Calculated properties

With PET-OMat-S (machine-learned potential), we obtain for tetragonal Na2ScBiSb (P4/nmm, #129) ((001) biaxial strain, ε = +1.6%) a volume of 32.3 Å³ per atom. With EAM (force field), we obtain for CoCu3 (R-3m) a volume of 11.7 Å³ per atom. With PET-MAD-S 1.6 (machine-learned potential), we obtain for orthorhombic Cd5S3SeTe (Imm2, #44) (under 8 GPa pressure) a volume of 24.7 Å³ per atom. Calculations on GaAl2 (P-3m1) (-2.4% biaxial strain in the (0001) plane) with LDA (remark: doubtful: the k-mesh, or the interpolation on it, may be too coarse) yield a volume of 15.7 Å³ per atom. Calculations on hexagonal-diamond Ge (under 4.5 GPa pressure) with PET-MAD-S 1.6 (machine-learned potential) yield a volume of 21.6 Å³ per atom. Measurements on Ge (Fd-3m) at ambient pressure find a volume of 22.63 Å³/atom (diffraction). With r2SCAN+D3(BJ), we obtain for monoclinic NbTe2 (C2/m, #12) ((001) biaxial strain, ε = -0.8%) a volume of 26.0 Å³ per atom. As measured, unstrained NbTe2 (C2/m) has a volume of 26.20 Å³/atom (diffraction). With PBE, we obtain for tetragonal GdCuSb2 (P4/nmm, #129) a volume of 23.4 Å³ per atom. With PBEsol, we obtain for tetragonal LaNiPS (P4/nmm, #129) a volume of 18.1 Å³ per atom. Calculations on tetragonal HfGeO4 (P-421m, #113) with PBE yield a volume of 11.3 Å³ per atom. Experiment gives HfGeO4 (I41/a) a volume of 10.34 Å³/atom (diffraction). With PBEsol, we obtain for hexagonal CuMg4As3 (P-6m2, #187) (under 6 GPa pressure) a volume of 18.3 Å³ per atom. Calculations on trigonal InGaAs2 (P3m1, #156) with PBEsol yield a volume of 25.4 Å³ per atom. With PBEsol, we obtain for cubic Cs2SnI6 (Fm-3m, #225) ((001) biaxial strain, ε = -1.5%) a volume of 42.3 Å³ per atom. As measured, unstrained Cs2SnI6 (Fm-3m) has a volume of 43.67 Å³/atom (293 K, diffraction). Calculations on tetragonal NiCuIn4 (I422, #97) with PBE yield a volume of 19.5 Å³ per atom. Calculations on trigonal VNbN2 (P3m1, #156) (under 3 GPa pressure) with PBE yield a volume of 11.8 Å³ per atom. Calculations on LiAgCl2 (R-3m) (-3% uniaxial strain along [0001]) with r2SCAN+rVV10 yield a volume of 18.6 Å³ per atom. Calculations on monoclinic IrV2NbO8 (C2/m, #12) with vdW-DF-C09 yield a volume of 10.4 Å³ per atom. Calculations on monoclinic K2S2O4ClF (Pm, #6) with SevenNet-l3i5 (machine-learned potential) yield a volume of 21.9 Å³ per atom. Calculations on orthorhombic Ti2TaVSi4 (Pmmm, #47) (uniaxial strain ∥ [010]: +0.75%) with r2SCAN yield a volume of 14.4 Å³ per atom. Calculations on cubic perovskite CsSrF3 with PBE yield a volume of 22.4 Å³ per atom. Calculations on cubic Ti (Fm-3m, #225) ((110) biaxial strain, ε = +3%) with PET-OMat-S (machine-learned potential) yield a volume of 17.8 Å³ per atom. When unstrained Ti (P63/mmc) is measured, the volume is 17.64 Å³/atom (diffraction). Calculations on orthorhombic Ba2Ni4Ge5 (Cmcm, #63) with PBE yield a volume of 18.9 Å³ per atom. With PBEsol, we obtain for cubic Zr4CN3 (Pm-3m, #221) ((001) biaxial strain, ε = -2.4%) a volume of 11.6 Å³ per atom. Calculations on trigonal Ag2CuSn (P3m1, #156) (under 10 GPa pressure) with r2SCAN yield a volume of 16.5 Å³ per atom. With PET-OMat-S (machine-learned potential), we obtain for hexagonal Pt2Si (P63/mmc, #194) (under 8 GPa pressure) a volume of 14.6 Å³ per atom. In experiments on Pt2Si (I4/mmm) at ambient pressure, the volume is 15.49 Å³/atom (diffraction). With PBEsol, we obtain for CsLiTa2O6 (Fm-3m) (at 2.5 GPa) a volume of 12.9 Å³ per atom. Calculations on monoclinic Ta2Nb4CN2 (C2, #5) (uniaxial strain ∥ [001]: -1%) with PBEsol yield a volume of 13.4 Å³ per atom. With PET-OMAD-S (machine-learned potential), we obtain for PbCd2ZnSe4 (P3m1) (at 1.5 GPa) a volume of 27.8 Å³ per atom. With vdW-DF-C09, we obtain for SnSi3O8 (C2/m) a volume of 9.0 Å³ per atom. Calculations on MoPd3Si4 (Pm) (at 8 GPa) with PET-OMat-S (machine-learned potential) yield a volume of 14.3 Å³ per atom. Calculations on monoclinic Co5Pt3Ni2 (P2/m, #10) with LDA yield a volume of 11.7 Å³ per atom. Calculations on cubic Al (Fm-3m, #225) with RPBE yield a volume of 16.8 Å³ per atom. When it is measured, the volume is 16.41 Å³/atom (diffraction). With PBEsol+D3(BJ), we obtain for orthorhombic InGaAsSb (Pmm2, #25) a volume of 27.5 Å³ per atom.